{"compound": "Sc₂SiS", "space_group": "Cmcm", "method": "Boltzmann equation in r²SCAN", "remark": "without scattering by electrons; metallic, and in good metals electrons carry most of the heat; the lattice part leaves out scattering by electrons, so may be too high", "r²SCAN Wiedemann-Franz electronic thermal conductivity κel at 300 K [W/(m·K)]": 19.00, "ratio of maximum to minimum directional lattice thermal conductivity at 300 K from the Boltzmann transport equation with the r2SCAN functional": 2.05, "300 K lattice thermal conductivity (LTC) in the lowest-κ direction from r2SCAN Boltzmann transport calculations [W/(m·K)]": 9.89, "κl,avg (300 K, phonon BTE, r2SCAN) [W/(m·K)]": 16.38, "average lattice thermal conductivity at 300 K for a grain size of 20 nm (r2SCAN) [W/(m·K)]": 6.05}
{"compound": "Nb₃AlC₂", "space_group": "P6₃/mmc", "method": "r²SCAN", "ρph(300 K) along the best-conducting direction (r2SCAN) [uOhm cm]": 50.24}
{"compound": "(21-30) Sr₂Rh₁₂Bi₇ surface", "space_group": "P-6", "method": "r²SCAN", "surface energy [J/m²]": 1.0}
{"compound": "MgTe", "space_group": "F-43m", "method": "AMSET without the carriers' screening of phonons (r²SCAN's bands fitted to HSE06's, with spin-orbit coupling)", "AMSET hole drift mobility at T = 600 K [cm² V⁻¹ s⁻¹]": 8, "AMSET-calculated p-type power factor maximized over carrier concentration at 600 K [μW/(cm K²)]": 8.4, "Seebeck coefficient calculated with AMSET at 600 K and a hole concentration of 10¹⁹ cm⁻³ [μV/K]": 440, "figure of merit zT at 600 K and optimal hole doping, using an assumed value of κl": 0.36, "second-best-axis μp at 600 K computed with AMSET [cm² V⁻¹ s⁻¹]": 8, "Fröhlich scattering rate for holes in the pristine material at 600 K [per ps]": 193.8}
{"compound": "Y₃Mg₂Pd₃", "space_group": "P6₃/mcm", "method": "r²SCAN", "magnetic moment [μB per atom]": 0.0}
{"compound": "Ta4Ru", "space_group": "I4/m", "system": "(100) surface", "method": "r²SCAN", "surface energy [J/m²]": 2.9}
{"compound": "BeZnSi2P4", "space_group": "I-4", "method": "r²SCANh, of the electrons alone, at long wavelengths", "n_max − n_min": 0.024, "refractive index n": 2.944}
{"compound": "Co3Pd4", "space_group": "C2/m", "method": "r²SCAN, with independent particles", "imaginary part of the film's refractive index at 365 nm": 3.05, "film RI at 365 nm": 1.73}
{"compound": "mitrofanovite Pt₃Te₄", "method": "Eliashberg theory (on r²SCAN's linear response, with PBEsol's spin-orbit correction)", "γ (r2SCAN, with SOC correction if any) [mJ/(mol K²)]": 7.06, "anisotropic Eliashberg Tc with the r2SCAN functional (incl. SOC correction, if any) [K]": 0.0, "electron-phonon coupling strength from r²SCAN with any correction for spin-orbit interaction": 0.31, "Tc from the isotropic Eliashberg equations using r2SCAN with any SOC correction applied [K]": 0.0, "λ × mean-squared phonon energy [meV²]": 51.6, "logarithmic average phonon frequency ω_log in r2SCAN, including any spin-orbit correction [meV]": 10.0}
{"compound": "(10-12) Si₂Te₃ surface", "space_group": "P-31m", "method": "r²SCAN+rVV10", "E_vac − EF [eV]": 4.4}
{"compound": "chalcopyrite CdSnP2", "space_group": "I-42d", "method": "HSE06", "κL along the highest-κL direction (BTE, HSE06, 300 K) [W/(m·K)]": 20.26}
{"compound": "Fe₆Ga₂Al", "space_group": "C2/m", "method": "r²SCAN+DMFT at 600 K with a fixed double counting", "visible light transmittance of a 10 nm metal film (DMFT) [%]": 25, "PM-phase bandgap Eg in the DMFT calculation of optical spectra [eV]": 0.0, "DMFT optical conductivity integrated up to 0.5 eV, normalized to the band-structure value [%]": 82, "α(5000 nm) from DMFT [per μm]": 26.6, "DMFT reflectance at 5000 nm [%]": 83, "flat-surface solar absorptivity calculated by DMFT [%]": 41.3}
{"compound": "Gd₃InO₆", "space_group": "R-3", "method": "Boltzmann equation in the hybrid HSE06", "off-diagonal share of the lattice thermal conductivity at 300 K in an HSE06 BTE calculation [%]": 4.73, "mean relative phonon linewidth at 300 K (BTE, HSE06) [%]": 1.86}
{"compound": "P₈Te₃", "space_group": "R-3m", "method": "r²SCAN+D4", "magnetic moment [μB per atom]": 0.0}
{"compound": "LaFeSi", "space_group": "P4/nmm", "method": "r²SCAN", "maximum local magnetic moment [μ_B]": 2.42, "μ0M [T]": 0.00, "Fermi-level spin polarization magnitude [%]": 0.00, "energy advantage of parallel spin alignment over the best alternative arrangement [meV per magnetic atom]": -166}
{"compound": "NbN", "space_group": "Fm-3m", "method": "r²SCAN", "bulk modulus B0 [GPa]": 326, "measured": "bulk modulus = 319 GPa (on a polycrystal)"}
{"compound": "Ba₃V₄O₁₃", "space_group": "C2/c", "method": "r²SCANh", "ε_inf": 3.20, "lowest optical phonon frequency at Γ [cm⁻¹]": 51, "highest zone-centre phonon wavenumber with the longitudinal-optical (LO) correction [cm⁻¹]": 1008}
{"compound": "CdCN₂", "space_group": "R-3m", "method": "HSE06", "κL along the highest-κL direction (BTE, HSE06, 300 K) [W/(m·K)]": 6.31}
{"compound": "B1 HfN", "method": "r²SCAN, harmonic", "lowest zone-centre optical mode frequency calculated with r2SCAN (negative if imaginary) [cm⁻¹]": 492, "ω_max(Γ) (r2SCAN, no LO-TO splitting) [cm⁻¹]": 492, "lowest wavenumber of the cell-doubling phonons calculated with r2SCAN (negative if imaginary) [cm⁻¹]": 118, "r²SCAN minimum phonon frequency (negative if imaginary, otherwise set to 0) [cm⁻¹]": 0, "maximum phonon energy ħω_max (r²SCAN) [cm⁻¹]": 535, "mean phonon wavenumber at the r²SCAN level [cm⁻¹]": 313}
{"compound": "KZnScTe₃", "space_group": "Cmcm", "method": "r²SCAN+rVV10", "volume per atom [Å³/atom]": 30}
{"compound": "RaCo₂(PO₄)₂", "space_group": "P-3", "method": "r²SCAN+U", "D_calc [g/cm3]": 4.30, "E_hull (compound itself excluded from the hull) [meV/atom]": 27}
{"compound": "TlGaSe₃", "space_group": "P2₁/c", "method": "r²SCAN+rVV10", "D_calc [g/cm3]": 5.98, "E_hull (compound itself excluded from the hull) [meV/atom]": 47, "cohesive energy [eV per atom]": 3.19}
{"compound": "AgCuMgSiS4", "space_group": "Pc", "method": "r²SCAN", "bulk modulus B0 [GPa]": 71}
{"compound": "Zr₁₀Sn₃Bi₃", "space_group": "P-62m", "method": "r²SCAN+rVV10, for the best-conducting or the mean polarisation", "remark": "above a zero of ε1 at 1.21 eV that is too damped to count", "lowest plasmon excitation energy (polarization-averaged or polarized along the best-conducting direction) [eV]": 16.72}